{"compound": "Pb4CdSTe4", "space_group": "R-3m", "system": "+0.8% biaxial strain in the (0001) plane", "method": "HSE06", "lattice constant a [Å]": 4.504, "lattice constant c [Å]": 54.16, "density [g/cm³]": 7.768, "mean distance to the nearest neighbour [Å]": 3.126, "shortest distance from Te to its first shell of neighbours [Å]": 3.073, "longest distance from Te to its first shell of neighbours [Å]": 3.256}
{"compound": "CsKS", "space_group": "F-43m", "method": "HSE06", "lattice constant a [Å]": 7.850, "density [g/cm³]": 2.802, "mean distance to the nearest neighbour [Å]": 3.399}
{"compound": "2H delafossite cuprous aluminate", "system": "at 12 GPa", "method": "r2SCAN", "lattice constant a [Å]": 2.775, "lattice constant c [Å]": 11.20, "density [g/cm³]": 5.447, "mean distance to the nearest neighbour [Å]": 1.846, "shortest distance from Al to its first shell of neighbours [Å]": 1.869, "longest distance from Al to its first shell of neighbours [Å]": 1.869, "experimental value": "CuAlO2 (P63/mmc) at ambient pressure: a = 2.858, c = 11.293 Å (diffraction); CuAlO2 (rhombohedral, R-3m) at ambient pressure: density = 5.104 g/cm³ (X-ray)"}
{"compound": "Nb3MoCN2", "space_group": "Immm", "method": "r2SCAN", "lattice constant a [Å]": 4.382, "lattice constant b [Å]": 4.401, "lattice constant c [Å]": 8.559, "density [g/cm³]": 8.344, "mean distance to the nearest neighbour [Å]": 2.142}
{"compound": "Mg2ZnO3", "space_group": "I4/mmm", "system": "+2.4% uniaxial strain along [110]", "method": "r2SCAN", "lattice constant a [Å]": 3.016, "lattice constant c [Å]": 12.58, "density [g/cm³]": 4.704, "mean distance to the nearest neighbour [Å]": 2.088, "shortest distance from Zn to its first shell of neighbours [Å]": 2.100, "longest distance from Zn to its first shell of neighbours [Å]": 2.164}
{"compound": "L12 PtPd3", "space_group": "Pm-3m", "method": "r2SCAN", "lattice constant a [Å]": 3.912, "density [g/cm³]": 14.26, "mean distance to the nearest neighbour [Å]": 2.766, "shortest distance from Pd to its first shell of neighbours [Å]": 2.766, "longest distance from Pd to its first shell of neighbours [Å]": 2.766}
{"compound": "Mg3Zn2O5", "space_group": "Immm", "system": "at 6 GPa", "method": "r2SCAN", "lattice constant a [Å]": 2.964, "lattice constant b [Å]": 4.182, "lattice constant c [Å]": 14.79, "density [g/cm³]": 5.138, "mean distance to the nearest neighbour [Å]": 2.076, "shortest distance from Zn to its first shell of neighbours [Å]": 2.091}
{"compound": "AgCuZn2", "space_group": "Pmm2", "method": "r2SCAN", "lattice constant a [Å]": 2.846, "lattice constant b [Å]": 4.364, "lattice constant c [Å]": 4.535, "density [g/cm³]": 8.911, "mean distance to the nearest neighbour [Å]": 2.631}
{"compound": "Ga3NAs2", "space_group": "I-4m2", "system": "+0.5% biaxial strain in the (001) plane", "method": "r2SCAN", "lattice constant a [Å]": 3.773, "lattice constant c [Å]": 15.60, "density [g/cm³]": 5.578, "mean distance to the nearest neighbour [Å]": 2.252, "shortest distance from Ga to its first shell of neighbours [Å]": 2.111, "strain normal to the (001) plane [%]": -0.481}
{"compound": "SrZnOTe", "space_group": "Cmc21", "method": "HSE06", "lattice constant a [Å]": 4.267, "lattice constant b [Å]": 13.94, "lattice constant c [Å]": 6.420, "density [g/cm³]": 5.159, "mean distance to the nearest neighbour [Å]": 2.272, "mean distance from Zn to its 2 nearest neighbours [Å]": 1.972}
{"compound": "Pb2Sn2HgS5", "space_group": "Cm", "system": "-0.75% biaxial strain in the (010) plane", "method": "HSE06", "lattice constant a [Å]": 7.311, "lattice constant b [Å]": 4.229, "lattice constant c [Å]": 16.67, "density [g/cm³]": 6.527, "mean distance to the nearest neighbour [Å]": 2.633, "shortest distance from S to its first shell of neighbours [Å]": 2.360}
{"compound": "InBN2", "space_group": "P-4m2", "system": "-1.5% uniaxial strain along [001]", "method": "r2SCAN", "lattice constant a [Å]": 2.949, "lattice constant c [Å]": 4.590, "density [g/cm³]": 6.392, "mean distance to the nearest neighbour [Å]": 1.782, "shortest distance from B to its first shell of neighbours [Å]": 1.675, "longest distance from B to its first shell of neighbours [Å]": 1.675}
{"compound": "Fr2MnI2Cl4", "space_group": "I4/mmm", "method": "r2SCAN", "lattice constant a [Å]": 8.099, "lattice constant c [Å]": 9.555, "density [g/cm³]": 4.751, "mean distance to the nearest neighbour [Å]": 2.720, "shortest distance from Mn to its first shell of neighbours [Å]": 2.280, "longest distance from Mn to its first shell of neighbours [Å]": 2.280}
{"compound": "cubic spinel germanium nitride", "system": "at 10 GPa", "method": "r2SCAN", "lattice constant a [Å]": 8.114, "density [g/cm³]": 6.811, "mean distance to the nearest neighbour [Å]": 1.895, "shortest distance from Ge to its first shell of neighbours [Å]": 1.866, "longest distance from Ge to its first shell of neighbours [Å]": 1.967, "change in volume [%]": -3.643, "experimental value": "Ge3N4 (Fd-3m) at ambient pressure: a = 8.213 Å (powder, X-ray diffraction); Ge3N4 (γ, spinel, Fd-3m) at ambient pressure: density = 6.57 g/cm³"}
{"compound": "RuPtO4", "space_group": "Cmmm", "system": "+1.2% biaxial strain in the (001) plane", "method": "r2SCAN", "lattice constant a [Å]": 6.459, "lattice constant b [Å]": 6.469, "lattice constant c [Å]": 3.108, "density [g/cm³]": 9.211, "mean distance to the nearest neighbour [Å]": 1.974, "shortest distance from Ru to its first shell of neighbours [Å]": 1.958}
{"compound": "GaBr2 (gallium dibromide)", "space_group": "C2/m", "method": "HSE06+D3", "lattice constant a [Å]": 9.976, "lattice constant b [Å]": 8.204, "lattice constant c [Å]": 5.182, "density [g/cm³]": 3.674, "mean distance to the nearest neighbour [Å]": 2.361, "β of the conventional cell [°]": 101.9, "experimental value": "GaBr2 (phase not stated): density = 3.46 g/cm³"}
{"compound": "KNbO3 (potassium niobate)", "space_group": "P4mm", "system": "-2% uniaxial strain along [001]", "method": "r2SCAN", "lattice constant a [Å]": 3.989, "lattice constant c [Å]": 4.025, "density [g/cm³]": 4.667, "mean distance to the nearest neighbour [Å]": 2.102, "shortest distance from Nb to its first shell of neighbours [Å]": 1.866, "longest distance from Nb to its first shell of neighbours [Å]": 2.159, "experimental value": "unstrained KNbO3 (orthorhombic, Amm2): density = 4.617 g/cm³; unstrained KNbO3 (tetragonal perovskite, P4mm): a = 3.997 Å"}
{"compound": "zinc-blende gallium nitride", "system": "+3% uniaxial strain along [111]", "method": "r2SCAN", "lattice constant a [Å]": 4.538, "density [g/cm³]": 5.957, "mean distance to the nearest neighbour [Å]": 1.958, "shortest distance from Ga to its first shell of neighbours [Å]": 1.958, "longest distance from Ga to its first shell of neighbours [Å]": 1.986, "mean transverse strain [%]": -0.477, "experimental value": "unstrained GaN (zincblende, F-43m): density = 6.095 g/cm³; unstrained GaN (β, F-43m): a = 4.52 Å"}
{"compound": "Sc3IrGa2AlGe2", "space_group": "Amm2", "method": "r2SCAN", "lattice constant a [Å]": 4.063, "lattice constant b [Å]": 11.59, "lattice constant c [Å]": 6.634, "density [g/cm³]": 6.792, "mean distance to the nearest neighbour [Å]": 2.633}
{"compound": "Al3NP2", "space_group": "Imm2", "system": "at 5 GPa", "method": "HSE06", "lattice constant a [Å]": 3.537, "lattice constant b [Å]": 10.78, "lattice constant c [Å]": 4.963, "density [g/cm³]": 2.753, "mean distance to the nearest neighbour [Å]": 2.038, "shortest distance from N to its first shell of neighbours [Å]": 1.883}
{"compound": "NbMo2Si6", "space_group": "C222", "system": "-1% biaxial strain in the (001) plane", "method": "r2SCAN", "lattice constant a [Å]": 4.636, "lattice constant b [Å]": 7.973, "lattice constant c [Å]": 6.566, "density [g/cm³]": 6.203, "mean distance to the nearest neighbour [Å]": 2.546, "shortest distance from Nb to its first shell of neighbours [Å]": 2.586}
{"compound": "Tl3NbO4", "space_group": "Imm2", "method": "r2SCAN", "lattice constant a [Å]": 6.181, "lattice constant b [Å]": 8.410, "lattice constant c [Å]": 6.592, "density [g/cm³]": 7.463, "mean distance to the nearest neighbour [Å]": 2.080, "shortest distance from Tl to its first shell of neighbours [Å]": 2.443}
{"compound": "TaNbAsP", "space_group": "Pmm2", "system": "-2% biaxial strain in the (001) plane", "method": "r2SCAN", "lattice constant a [Å]": 3.317, "lattice constant b [Å]": 3.326, "lattice constant c [Å]": 11.83, "density [g/cm³]": 9.666, "mean distance to the nearest neighbour [Å]": 2.544, "shortest distance from Ta to its first shell of neighbours [Å]": 2.515}
{"compound": "CaVZnF6", "space_group": "P312", "system": "+1.2% biaxial strain in the (0001) plane", "method": "HSE06", "lattice constant a [Å]": 5.415, "lattice constant c [Å]": 4.796, "density [g/cm³]": 3.687, "mean distance to the nearest neighbour [Å]": 2.082, "shortest distance from Ca to its first shell of neighbours [Å]": 2.300, "longest distance from Ca to its first shell of neighbours [Å]": 2.300}